When Ti6MoSn (Pm-3) is calculated with r²SCAN, the volume is 17.2 Å³ per atom. We ran r²SCAN on Ag3TiF7 (Cm) and found that its formation energy is -2.31 eV per atom. We ran PET-MAD-S 1.6 (machine-learned potential) on CaLaTi4Ir6 (I4/mmm) and found that its shear modulus (Hill average) is 59.67 GPa, its Young's modulus (Hill average) is 158.3 GPa, its highest zone-centre vibration of the computed cell is 311.3 cm⁻¹, its energy of mixing from CaTi2Ir3 and LaTi2Ir3 in the P4/mmm structure is -12.10 meV/atom, its Poisson's ratio (Hill average) is 0.327 and its longitudinal speed of sound in a polycrystal is 4.332 km/s. We ran r²SCAN on AuAlSe2 (I-42d) (on the lattice of AgAlSe2) and found that its lowest optical phonon at the zone centre (negative if imaginary) is -32.56 cm⁻¹. When NbAl2 (Pmmn) is calculated with optPBE-vdW, the volume is 17.3 Å³ per atom. When Mo3ZrSe8 (P-3m1) (same cell size and shape as Hf3ZrSe8) is calculated with rVV10, the magnetic moment is 0.02 μB per atom. When In2Sn2BiSb (P-4m2) is calculated with SOGGA, the density of states within about 0.4 eV of the Fermi level is 0.473 states/eV per atom. When Zr2RuZn (P4/mmm) is calculated with r²SCAN+rVV10, the density of states within about 0.2 eV of the Fermi level is 0.384 states/eV per atom. When half-Heusler ScPtSb (F-43m) is calculated with PBEsol, the volume is 21.0 Å³ per atom. We ran PBEsol on Zn3CoN (P4/mmm) (+2% strain along the [001] axis, no transverse cell relaxation) and found that its density of states within about 0.2 eV of the Fermi level is 0.384 states/eV per atom, its spin polarisation near the Fermi level is -5.48 %, its largest spin moment on one atom is 0.607 μB, its energy relative to the unstrained cell is 4.886 meV/atom and its uniaxial stress, positive in tension is 6.125 GPa. We ran MACE-MPA-0 (machine-learned potential) on NbAg2 (P6/mmm) and found that its volume is 17.7 Å³ per atom. When cubic perovskite SrFeO3 (Pm-3m) (+4.5% uniaxial strain along [001]) is calculated with HISS, the computed band gap is 0.00 eV. Measurements on SrFeO3 (Pm-3m) find a band gap of 0.0 eV (film, ellipsometry). We ran PBEsol on Nb3WO8 (Pm-3m) (+2.4% strain applied along the [111] axis) and found that its volume is 10.0 Å³ per atom. We ran PET-OMat-S (machine-learned potential) on Ni6InSb (P-6m2) and found that its volume is 12.9 Å³ per atom. We ran HSE06 on HgGaAlSeTe3 (P1) and found that its formation energy is -0.52 eV per atom. When Pb3Zn2S5 (R3m) is calculated with optB88-vdW, the formation energy is -0.76 eV per atom. When dinickel germanide (Ni2Ge) (Pmmn) is calculated with PBEsol, the phonon-limited resistivity at 300 K is 13.1 μΩ cm. When MgHgSn2P4 (I-4) (+1.6% strain applied along the [001] axis) is calculated with r²SCAN (remark: without LO-TO splitting), the highest zone-center phonon is 364 cm⁻¹. When 1T-palladium diselenide (P-3m1) (-2% strain applied along the [0001] axis) is calculated with rev-vdW-DF2, the lowest optical phonon at the zone centre (negative if imaginary) is 115.1 cm⁻¹. We ran PBEsol on Ag3WO3F3 (R3) and found that its computed smallest direct gap is 1.733 eV. We ran HISS on CsLiMgS2 (C2/m) and found that its volume is 24.9 Å³ per atom. We ran B1WC on RbNaMg2Sb2 (P4mm) and found that its computed band gap is 1.66 eV. We ran HSE06 on In8SnPb (C2/m) (-1.6% isotropic strain within the (010) plane) and found that its density of states within about 0.2 eV of the Fermi level is 0.399 states/eV per atom and its mean in-plane stress, positive in tension is -0.864 GPa. When Na2Pt2P2SO7 (Cm) is calculated with r²SCAN (remark: doubtful), the electron effective mass is 1.15 electron masses.